1. Ge₇Pb₃ (Cm): PBE ρ 6.466 g/cm3, mean distance to the closest neighbouring atom 2.595 angstrom, cell parameter a 14.37 angstrom, lattice parameter b 4.245 angstrom, c lattice constant 10.82 angstrom, β angle of the conventional unit cell 118.4 degrees
2. Cl₂Ni (P4₂nm): LDA ρ 4.298 g/cm3, mean distance to the closest neighbouring atom 2.264 angstrom, cell parameter a 5.418 angstrom, c lattice constant 3.411 angstrom, mean distance between the nickel site and the 6 closest atoms 2.290 angstrom; vs experiment: Cl2Ni (R-3m): density 3.544 g/cm³
3. rock-salt CdS: rev-vdW-DF2 ρ 5.882 g/cm3, mean distance to the closest neighbouring atom 2.732 angstrom, cell parameter a 5.464 angstrom, mean distance between the cadmium site and the 3 closest atoms 2.732 angstrom; vs experiment: a = 5.464 Å (powder); CdS (hexagonal, P63mc): density 4.82 g/cm³ (298 K)
4. Li₄NaS₄Tl₃ (P4̄3m): PBE ρ 4.355 g/cm3, mean distance to the closest neighbouring atom 2.844 angstrom, cell parameter a 6.709 angstrom, mean distance between the thallium site and the 4 closest atoms 2.975 angstrom
5. ZrMoSn2S4Se4 (P3m1): rev-vdW-DF2 ρ 5.164 g/cm3, mean distance to the closest neighbouring atom 2.613 angstrom, cell parameter a 3.662 angstrom, c lattice constant 24.05 angstrom, mean distance between the molybdenum site and the 6 closest atoms 2.505 angstrom
6. RuAl5 (R-3c): PBE ρ 4.356 g/cm3, mean distance to the closest neighbouring atom 2.726 angstrom, cell parameter a 4.760 angstrom, c lattice constant 27.51 angstrom, mean distance between the ruthenium site and the 12 closest atoms 2.762 angstrom
7. PbBi6Se10 (R-3m): PBE+D3(BJ) ρ 7.786 g/cm3, mean distance to the closest neighbouring atom 2.921 angstrom, cell parameter a 4.164 angstrom, c lattice constant 95.91 angstrom, first-shell ⟨d⟩ at the Se site 2.979 angstrom
8. HfSiTe (P4/nmm): PBEsol ρ 8.833 g/cm3, mean distance to the closest neighbouring atom 2.744 angstrom, cell parameter a 3.642 angstrom, c lattice constant 9.473 angstrom, mean distance between the tellurium site and the 5 closest atoms 3.040 angstrom; vs experiment: density 8.47 g/cm³ (calculated from lattice parameters), a = 3.67, c = 9.73 Å (diffraction)
9. MgO₂Sn (P4mm): r2SCAN+rVV10 ρ 4.201 g/cm3, mean distance to the closest neighbouring atom 2.036 angstrom, cell parameter a 3.815 angstrom, c lattice constant 4.753 angstrom, mean distance between the magnesium site and the 4 closest atoms 1.985 angstrom
10. AgCoEu₂ (P4/mmm): PBEsol (remark: doubtful) ρ 8.933 g/cm3, mean distance to the closest neighbouring atom 2.996 angstrom, cell parameter a 3.424 angstrom, c lattice constant 7.463 angstrom, mean distance between the europium site and the 13 closest atoms 3.192 angstrom
11. WTiSe4 (P-6m2): rev-vdW-DF2 ρ 7.144 g/cm3, mean distance to the closest neighbouring atom 2.555 angstrom, cell parameter a 3.380 angstrom, c lattice constant 12.86 angstrom, mean distance between the titanium site and the 6 closest atoms 2.550 angstrom
12. Al₃AsIn₃P₃Sb₂ (P1): r²SCAN ρ 4.448 g/cm3, mean distance to the closest neighbouring atom 2.502 angstrom, cell parameter a 7.178 angstrom, lattice parameter b 7.179 angstrom, c lattice constant 12.82 angstrom
13. ZrTi3O8 (P-4m2): PBEsol ρ 4.174 g/cm3, mean distance to the closest neighbouring atom 1.962 angstrom, cell parameter a 3.828 angstrom, c lattice constant 9.849 angstrom, mean distance between the zirconium site and the 6 closest atoms 2.069 angstrom
14. Fe₂Mn₃Pt₃ (P4mm): PBEsol (remark: doubtful) ρ 14.22 g/cm3, mean distance to the closest neighbouring atom 2.530 angstrom, cell parameter a 3.691 angstrom, c lattice constant 7.385 angstrom, mean distance between the manganese site and the 12 closest atoms 2.559 angstrom
15. IrPdGe2 (P21): PBEsol ρ 12.44 g/cm3, mean distance to the closest neighbouring atom 2.579 angstrom, cell parameter a 4.891 angstrom, lattice parameter b 4.922 angstrom, c lattice constant 4.924 angstrom, β angle of the conventional unit cell 91.69 degrees
16. Be₁₂Zr (I4/mmm): PBE ρ 2.795 g/cm3, mean distance to the closest neighbouring atom 2.188 angstrom, cell parameter a 7.513 angstrom, c lattice constant 4.197 angstrom, mean distance between the zirconium site and the 20 closest atoms 2.753 angstrom
17. Cr₂I₂OSe (Pmm2): r2SCAN+rVV10 ρ 5.145 g/cm3, mean distance to the closest neighbouring atom 2.404 angstrom, cell parameter a 3.572 angstrom, lattice parameter b 4.678 angstrom, c lattice constant 8.745 angstrom, mean distance between the selenium site and the 4 closest atoms 2.388 angstrom
18. cubic perovskite Cl₃CsSn: PBEsol ρ 3.583 g/cm3, mean distance to the closest neighbouring atom 2.975 angstrom, cell parameter a 5.495 angstrom, mean distance between the tin site and the 6 closest atoms 2.747 angstrom; vs experiment: a = 5.504 Å (diffraction); Cl3CsSn (monoclinic, P21/c): density 3.46 g/cm³ (single crystal, X-ray density)
19. YIn7N8 (Cmmm): PBEsol ρ 8.154 g/cm3, mean distance to the closest neighbouring atom 2.310 angstrom, cell parameter a 6.624 angstrom, lattice parameter b 9.327 angstrom, c lattice constant 6.623 angstrom, mean distance between the indium site and the 6 closest atoms 2.333 angstrom
20. MnNi₆Pt (P4/mmm): PBEsol ρ 11.12 g/cm3, mean distance to the closest neighbouring atom 2.486 angstrom, cell parameter a 3.554 angstrom, c lattice constant 7.118 angstrom, mean distance between the manganese site and the 12 closest atoms 2.489 angstrom
21. Co₄TiW (F4̄3m), uniaxial strain ε = -2% along [110]: PBE ρ 10.80 g/cm3, mean distance to the closest neighbouring atom 2.443 angstrom, smallest first-neighbour distance of titanium 2.705 angstrom, largest Ti–ligand distance in the first coordination shell 2.870 angstrom, ⟨ε⊥⟩ 0.597 %
22. Fe₂Ni₅Pt₃ (P4/mmm): PBE ρ 12.99 g/cm3, mean distance to the closest neighbouring atom 2.514 angstrom, cell parameter a 3.033 angstrom, mean distance between the platinum site and the 14 closest atoms 2.753 angstrom
23. AsB₅Sb₄ (R3m): PBEsol ρ 5.988 g/cm3, mean distance to the closest neighbouring atom 2.201 angstrom, cell parameter a 3.643 angstrom, c lattice constant 44.60 angstrom, mean distance between the boron site and the 4 closest atoms 2.231 angstrom
24. GaInSb₂ (F4̄3m): PBEsol ρ 5.658 g/cm3, mean distance to the closest neighbouring atom 2.701 angstrom, cell parameter a 12.62 angstrom
25. Mo₃S₄Se₂ (P3̄m1): rVV10 ρ 5.480 g/cm3, mean distance to the closest neighbouring atom 2.480 angstrom, cell parameter a 3.277 angstrom, c lattice constant 18.71 angstrom, mean distance between the molybdenum site and the 6 closest atoms 2.498 angstrom
26. FeMnSi₄ (I422): PBEsol ρ 5.058 g/cm3, mean distance to the closest neighbouring atom 2.395 angstrom, cell parameter a 5.575 angstrom, c lattice constant 4.714 angstrom, mean distance between the silicon site and the 15 closest atoms 2.754 angstrom
27. ZrNbN2 (R-3m): PBE ρ 7.716 g/cm3, mean distance to the closest neighbouring atom 2.246 angstrom
28. NbMoSe3Te (P3m1): rVV10 ρ 6.521 g/cm3, mean distance to the closest neighbouring atom 2.644 angstrom, cell parameter a 3.488 angstrom, c lattice constant 13.38 angstrom, mean distance between the molybdenum site and the 6 closest atoms 2.603 angstrom
29. A-type Y2O3 (P-3m1): PBEsol ρ 5.660 g/cm3, mean distance to the closest neighbouring atom 2.257 angstrom, cell parameter a 3.637 angstrom, c lattice constant 5.784 angstrom, mean distance between the yttrium site and the 7 closest atoms 2.356 angstrom; vs experiment: Y2O3 (cubic, Mn2O3 type, Ia-3): density 5.01 g/cm³ (X-ray cell dimensions)
30. K2GeBr6 (P4/mnc): r²SCAN ρ 3.726 g/cm3, mean distance to the closest neighbouring atom 2.706 angstrom, cell parameter a 7.200 angstrom, c lattice constant 10.84 angstrom, mean distance between the germanium site and the 6 closest atoms 2.496 angstrom
31. Ge₂PdPt₃Si₂ (Pm): PBE ρ 11.54 g/cm3, mean distance to the closest neighbouring atom 2.476 angstrom, cell parameter a 5.806 angstrom, lattice parameter b 3.627 angstrom, c lattice constant 6.104 angstrom, β angle of the conventional unit cell 90.08 degrees
32. Hf₂O₈SiZr (Pmm2): PBEsol ρ 7.962 g/cm3, mean distance to the closest neighbouring atom 1.985 angstrom, cell parameter a 3.453 angstrom, lattice parameter b 3.485 angstrom, c lattice constant 10.47 angstrom, mean distance between the silicon site and the 4 closest atoms 1.912 angstrom